Computed values

Task: estimate the r2SCANh result for monoclinic NaMg15C24 in No. 8 (remark: doubtful: the k-mesh, or the interpolation on it, may be too coarse).
Answer: largest atomic spin magnetic moment 0.028 μB

Q: What does N12 give for Na substituting for Ba in rhombohedral BaTiO3 in R3m (1 in 9)?
A: The largest atomic spin magnetic moment is 0.044 μB.

Task: estimate the HSE result for a (0001)-oriented surface of hexagonal cerium(III) bromide (CeBr3) in No. 176 (t_film = 12.9 Å).
Answer: largest atomic spin magnetic moment 0.996 μB

Q: What does r2SCAN+rVV10 give for rhombohedral FeNiTi2O6 in No. 146?
A: The largest atomic spin magnetic moment is 3.705 μB.

Task: estimate the r2SCAN+rVV10 result for hexagonal FrNiBr3 in No. 194.
Answer: largest atomic spin magnetic moment 1.551 μB

Q: What does GGA-PBEsol give for cubic LiTl2FeF6 in No. 225?
A: The largest atomic spin magnetic moment is 4.022 μB.

Task: estimate the BEEF-vdW result for Ba3Hf2MnO9 in P-3m1.
Answer: largest atomic spin magnetic moment 2.696 μB

Q: What does vdW-DF-C09 give for trigonal HfVBr6 in No. 162 (remark: doubtful: the moment doesn't fit the electron count, so bands are partly filled on this k-mesh)?
A: The largest atomic spin magnetic moment is 2.493 μB.

Task: estimate the r2SCAN+D3(BJ) result for a V_P[0] center (site 1 of 4) in rhombohedral In5Ga3P4As4 in No. 160 (48-atom host supercell).
Answer: largest atomic spin magnetic moment 0.089 μB

Task: estimate the GGA-PBEsol result for a monoclinic MnAu2Ag6(001) slab in No. 12 (t_film = 6.0 Å).
Answer: largest atomic spin magnetic moment 4.070 μB

Q: What does HSE give for a P_Se center (site 2 of 2) in orthorhombic Hg4SSe3 in No. 31 (1 out of 12)?
A: The largest atomic spin magnetic moment is 0.054 μB.

Task: estimate the GGA-PBEsol result for the (010) surface of NdY3S6 in P21/m (5.9 Å film).
Answer: largest atomic spin magnetic moment 3.046 μB

Q: What does LDA give for H substituting for O (2-fold site) in Ba3As2O8 in R-3m (1 in 16) (remark: doubtful: differences from other cells or methods may come from unequal k-meshes, smearings or other settings)?
A: The largest atomic spin magnetic moment is 0.347 μB.

Experimentally, Gd2Ti2O7 (Fd-3m) has an ordered moment of 6.7 μB (for Gd, give or take 0.1, the largest, on the ordered three quarters of sites, at 0.03 K, by neutron diffraction, on a powder).
Task: estimate the mBEEF result for pyrochlore gadolinium titanate.
Answer: largest atomic spin magnetic moment 6.817 μB

Q: What does TASK give for a V_F[0] center (site 1 of 4) in monoclinic Ge2OF4 in No. 9 (28-atom host supercell) (remark: doubtful: differences from other cells or methods may come from unequal k-meshes, smearings or other settings)?
A: The largest atomic spin magnetic moment is 0.433 μB.

Task: estimate the LDA result for a cubic Cs2RbFeF6(110) slab in No. 225 (t_film = 13.0 Å).
Answer: largest atomic spin magnetic moment 4.278 μB